With r2SCAN meta-GGA, we obtain for Al2ScPd2 [C2/m] a volume of 16.8 Å³ per atom. Calculations on Ba2Au2SnSbGe4 [Amm2] with optB86b-vdW (remark: doubtful: it includes the strain energy of another functional's geometry) yield a formation energy of -0.51 eV per atom. With DFT (PBEsol), we obtain for ordered Sn0.125Si0.875 [Pmm2] a volume of 21.6 Å³ per atom. With HISS, we obtain for InGa2AlN2As2 [Pm] (at 6 GPa) a volume of 16.2 Å³ per atom. With DFT-LDA, we obtain for Cs2I2S5O [Cm] (remark: doubtful: it includes the strain energy of another functional's geometry) a formation energy of -0.37 eV per atom. Calculations on Rb2Na4Ag2S3O [Pm] with r2SCAN meta-GGA yield a mean electronic relative permittivity of 3.451 and a long-wavelength refractive index (mean over directions) of 1.858. With TM, we obtain for cubic magnesium silicide (+1% biaxial strain in the (111) plane) a volume of 21.0 Å³ per atom. As measured, unstrained Mg2Si (Fm-3m) has a volume of 21.22 Å³/atom (diffraction). With MACE-MPA-0 (machine-learned potential), we obtain for LaAuO2 [R-3m] (+0.5% biaxial strain in the (0001) plane) an energy relative to the unstrained cell of 0.429 meV/atom and a mean in-plane stress, positive in tension of 0.696 GPa. With DFT (PBEsol), we obtain for ordered MgSe0.25Te0.75 [P-4m2] (remark: without LO-TO splitting) a highest zone-center phonon frequency of 290 cm⁻¹. With r2SCAN meta-GGA, we obtain for LiMg2AlSe4 [I-4] a lowest optical phonon at the zone centre (negative if imaginary) of 83.96 cm⁻¹, a mean electronic relative permittivity of 4.403, a long-wavelength refractive index (mean over directions) of 2.098 and a birefringence (extraordinary less ordinary index) of -0.007. With HSE06 hybrid DFT, we obtain for Y4N2Br3Cl3 [Cm] a mean electron effective mass of 1.59 electron masses. With HSE06 hybrid DFT, we obtain for InGa3P3Sb [Pm] (+6.75% shear strain between [010] and [100]) (remark: without LO-TO splitting) a highest zone-center phonon frequency of 350 cm⁻¹.